According to DFT (PBEsol), ScTlMo2O8 (P-3m1) (-1.2% uniaxial strain along [0001]) (remark: doubtful) has a conduction-band effective mass of 1.31 mₑ.
According to DFT (PBEsol), MgCrPBr (Pmm2) has a magnetic moment of 1.00 μB/atom.
According to DFT (r2SCAN), VSnS₄ (C2/m) has a density of states N(E) averaged over approximately E_F ± 0.2 eV of 0.473 states/eV per atom, a spin polarization P close to the Fermi level of 75.41 % and a highest spin moment of any atom of 1.137 μ_B.
According to rev-vdW-DF2, GeSnO₂ (P4/nmm) has a volume of 16.0 Å3/atom.
According to DFT (LDA), Al₃NPAs (P3m1) (under biaxial strain of -2.4% in the (0001) plane) has a volume of 16.6 Å3/atom.
According to DFT (PBE), Mn₃SiC (I4/mcm) has a magnetic moment of 0.17 μB/atom.
At the DFT (r2SCAN) level, a sheet of TiBr₃ (remark: doubtful) shows a computed band gap of 0.62 eV.
According to DFT (LDA), a sheet of PtZrS₄ (lattice parameters set to HfZrS₄ values) has an electron affinity of 5.25 eV.
According to MACE-MPA-0 (machine-learned potential), NbO₂ (Fm3̄m) (pressurized to 6 GPa) has a volume of 10.5 Å3/atom. As measured, NbO2 (I41/a) at ambient pressure has a volume of 11.72 Å³/atom (diffraction).
According to WC, a sheet of SnPtS₂Se₂ has a VBM depth below vacuum of 5.99 eV.
According to PET-MAD-S 1.6 (machine-learned potential), GaAlAsSb (Cm) has a formation energy from the elements of -0.36 eV atom⁻¹.
According to DFT (PBE), Mg3Zn4O7 (R3m) has a volume of 12.3 Å3/atom.